First-principles data

formula	space group	theory	result	observed
KOH	P21/c	vdW-DF2	lattice constant a 6.087 Å; lattice constant b 4.004 Å; lattice constant c 8.066 Å; cell angle β 114.75 degrees	a = 5.947 Å (77 K, neutron powder diffraction, on the paper's own axes)
KLuW2O8	C2/c	RPBE	lattice constant a 11.079 Å; lattice constant b 10.444 Å; lattice constant c 7.778 Å; cell angle β 131.74 degrees	a = 10.576, b = 10.214, c = 7.487 Å (single crystal, single-crystal X-ray diffraction, on the paper's own axes)
PrPt	Pnma	DFT-r2SCAN	volume 25 Å³/atom	-
cesium tetrachlorocuprate(II) (Cs₂CuCl₄)	#62	RPBE	energy of formation -1.4 eV/atom	-